## antiperovskite Mg3NSb, on the lattice of Mg3NBi
DSH results
theoretical band gap: 1.23 eV
experiment: Mg3NSb (Pm-3m): smallest direct gap = 1.3 eV (film, 295 K, optical absorption onset)